Computed values

With MACE-MPA-0 (machine-learned potential), we obtain for NbMo₃ (Fm3̄m, no. 225) a volume per atom of 16 Å³ per atom.

With MACE-MPA-0 (machine-learned potential), we obtain for TaAl₂ (Pmmn, no. 59) a volume per atom of 17 Å³ per atom.

Calculations on Cs2TiCl6 (Fm-3m) with r2SCAN yield a volume per atom of 30 Å³ per atom. As measured, Cs2TiCl6 (Fm-3m) has a volume of 29.64 Å³/atom (diffraction).

With HSE06, we obtain for NiP₂O₆ (C2/m, no. 12) a volume per atom of 13 Å³ per atom.

Calculations on Zr₄BiAs₃Se₄ (Cm, no. 8) with PBEsol yield a volume per atom of 21 Å³ per atom.

With r2SCAN, we obtain for PbNb2O6 (C2/m) a volume per atom of 15 Å³ per atom. In the lab, PbNb2O6 (R3m) shows a volume of 13.62 Å³/atom (diffraction).

Calculations on LuMoO₄Br (P1̄, no. 2) with PET-MAD-S 1.6 (machine-learned potential) yield a volume per atom of 17 Å³ per atom.

With HSE06, we obtain for Ti₄WNi₃ (P4/mmm, no. 123) a volume per atom of 14 Å³ per atom.

Calculations on CaBiSbTiO₆ (R3, no. 146) with MACE-MPA-0 (machine-learned potential) yield a volume per atom of 15 Å³ per atom.

With rev-vdW-DF2, we obtain for Y₂HfN₃ (I4/mmm, no. 139) a volume per atom of 13 Å³ per atom.

Calculations on Zn2SbTe (P-6m2) with r2SCAN+SOC yield a volume per atom of 23 Å³ per atom.

Calculations on Cd₂HgZnS₄ (R3m, no. 160) (+3% uniaxial strain along [1-100]) with PBEsol yield a volume per atom of 24 Å³ per atom.

Calculations on 1T-NbTe2 (P-3m1) with vdW-DF3-opt2 yield a volume per atom of 27 Å³ per atom. Experimentally, NbTe2 (C2/m) has a volume of 26.20 Å³/atom (diffraction).

With N12, we obtain for TiZrW2Si2 (I4mm) a volume per atom of 16 Å³ per atom.

With LDA, we obtain for TiVInC (P6̄m2, no. 187) a volume per atom of 14 Å³ per atom.

With LDA, we obtain for Hg₃As₂BrCl (P1, no. 1) a volume per atom of 27 Å³ per atom.